crystal	symmetry	method	remark	result	expt.
O3-NaTiS₂	-	DFT (PBE)	-	maximum magnetic moment on an individual atom 0.54 μ_B; magnetization 0.11 T; magnitude of the spin polarization at the Fermi level 24 %; energy gain of the FM state over the most stable alternative spin configuration 1 meV per magnetic atom	-
ZrTi2H3	R-3m	r2SCAN meta-GGA	-	maximum magnetic moment on an individual atom 0.32 μ_B; magnetization 0.17 T; magnitude of the spin polarization at the Fermi level 80 %; energy gain of the FM state over the most stable alternative spin configuration 20 meV per magnetic atom	-
SrCa	Pm3̄m	r2SCAN meta-GGA	the magnetic order is undecided	maximum magnetic moment on an individual atom 0.08 μ_B; magnetization 0.04 T; magnitude of the spin polarization at the Fermi level 40 %; energy gain of the FM state over the most stable alternative spin configuration 2 meV per magnetic atom	-
BaTl	Pm3̄m	r2SCAN meta-GGA	-	maximum magnetic moment on an individual atom 0.46 μ_B; magnetization 0.00 T; energy gain of the FM state over the most stable alternative spin configuration -37 meV per magnetic atom	-
TiFeSn	F4̄3m	r2SCAN meta-GGA	the magnetic order is undecided	maximum magnetic moment on an individual atom 2.43 μ_B; magnetization 0.32 T; magnitude of the spin polarization at the Fermi level 13 %; energy gain of the FM state over the most stable alternative spin configuration 2 meV per magnetic atom	-
Ba₃N₄	Immm	r2SCAN+rVV10	-	maximum magnetic moment on an individual atom 0.10 μ_B; magnetization 0.01 T; magnitude of the spin polarization at the Fermi level 21 %; energy gain of the FM state over the most stable alternative spin configuration 24 meV per magnetic atom	-
FeSbO4	Cmmm	r2SCAN meta-GGA	-	maximum magnetic moment on an individual atom 3.94 μ_B; magnetization 0.00 T	-
perovskite KCuF3	I4/mcm	r2SCAN+rVV10	-	maximum magnetic moment on an individual atom 0.73 μ_B; magnetization 0.00 T; energy gain of the FM state over the most stable alternative spin configuration -51 meV per magnetic atom	ordered moment 0.54 μB (tetragonal D4h^18, for Cu, 4.2 K)
VMoH₃	P4/nmm	r2SCAN meta-GGA	-	maximum magnetic moment on an individual atom 1.36 μ_B; magnetization 0.00 T; magnitude of the spin polarization at the Fermi level 0.0 %; energy gain of the FM state over the most stable alternative spin configuration -158.5 meV per magnetic atom	-
inverse Heusler Fe₂RuGe	-	r2SCAN meta-GGA	-	maximum magnetic moment on an individual atom 2.93 μ_B; magnetization 1.25 T; magnitude of the spin polarization at the Fermi level 42 %; energy gain of the FM state over the most stable alternative spin configuration 90 meV per magnetic atom	Fe2RuGe (alloy, disordered inverse Heusler (XA, Hg2CuTi type), F-43m): ordered moment 2.49 μB (for Fe, 300 K, neutron powder diffraction)
Zr₆PbBi	Pm3̄	r2SCAN meta-GGA	the magnetic order is undecided	maximum magnetic moment on an individual atom 0.16 μ_B; magnetization 0.12 T; magnitude of the spin polarization at the Fermi level 7 %; energy gain of the FM state over the most stable alternative spin configuration 1.7 meV per magnetic atom	-
TaTcFeRu	F4̄3m	r2SCAN meta-GGA	-	maximum magnetic moment on an individual atom 3.30 μ_B; magnetization 0.82 T; magnitude of the spin polarization at the Fermi level 84 %; energy gain of the FM state over the most stable alternative spin configuration 7.5 meV per magnetic atom	-
Pb₄MnSe₅	R3̄m	r2SCAN+rVV10	-	maximum magnetic moment on an individual atom 4.49 μ_B; magnetization 0.00 T; energy gain of the FM state over the most stable alternative spin configuration -3 meV per magnetic atom	-
C15 LaRu₂	Fd3̄m	r2SCAN+rVV10	the magnetic order is undecided	maximum magnetic moment on an individual atom 0.17 μ_B; magnetization 0.06 T; magnitude of the spin polarization at the Fermi level 42 %; energy gain of the FM state over the most stable alternative spin configuration 1.7 meV per magnetic atom	-
Na₄In₂H	Cmmm	r2SCAN+rVV10	-	maximum magnetic moment on an individual atom 0.08 μ_B; magnetization 0.00 T; magnitude of the spin polarization at the Fermi level 0.0 %; energy gain of the FM state over the most stable alternative spin configuration -16 meV per magnetic atom	-
Y₃Ru₂Te₂	R3̄m	r2SCAN meta-GGA	the magnetic order is undecided	maximum magnetic moment on an individual atom 0.51 μ_B; magnetization 0.08 T; magnitude of the spin polarization at the Fermi level 22 %; energy gain of the FM state over the most stable alternative spin configuration 1 meV per magnetic atom	-
AgMgO₂	P6₃/mmc	r2SCAN meta-GGA	the magnetic order is undecided	maximum magnetic moment on an individual atom 0.16 μ_B; magnetization 0.10 T; magnitude of the spin polarization at the Fermi level 40 %; energy gain of the FM state over the most stable alternative spin configuration 1.8 meV per magnetic atom	-
VRh	Cmmm	r2SCAN meta-GGA	the magnetic order is undecided	maximum magnetic moment on an individual atom 0.52 μ_B; magnetization 0.00 T; magnitude of the spin polarization at the Fermi level 0.0 %; energy gain of the FM state over the most stable alternative spin configuration -4 meV per magnetic atom	-
T-La₂CuO₄	I4/mmm	r2SCAN+rVV10	-	maximum magnetic moment on an individual atom 0.50 μ_B; magnetization 0.00 T; energy gain of the FM state over the most stable alternative spin configuration -92 meV per magnetic atom	La2CuO4 (Cmce): ordered moment 0.5 μB (for Cu, approximate value)
Cs₂PdCl₄F	Cmmm	r2SCAN meta-GGA	-	maximum magnetic moment on an individual atom 0.21 μ_B; magnetization 0.00 T	-
Ti₃AuN	Pm3̄m	r2SCAN+rVV10	-	maximum magnetic moment on an individual atom 0.25 μ_B; magnetization 0.20 T; magnitude of the spin polarization at the Fermi level 64 %; energy gain of the FM state over the most stable alternative spin configuration 8 meV per magnetic atom	-
Ca₃Cu₂FeN₄	P4̄m2	r2SCAN meta-GGA	-	maximum magnetic moment on an individual atom 2.09 μ_B; magnetization 0.00 T; magnitude of the spin polarization at the Fermi level 0.0 %; energy gain of the FM state over the most stable alternative spin configuration -276 meV per magnetic atom	-
TiPtGa	P6₃/mmc	r2SCAN meta-GGA	-	maximum magnetic moment on an individual atom 0.42 μ_B; magnetization 0.00 T; magnitude of the spin polarization at the Fermi level 0.0 %; energy gain of the FM state over the most stable alternative spin configuration -5 meV per magnetic atom	-
Sr7Tl6Br2	Fm-3m	r2SCAN+rVV10	-	maximum magnetic moment on an individual atom 0.30 μ_B; magnetization 0.08 T; magnitude of the spin polarization at the Fermi level 17 %	-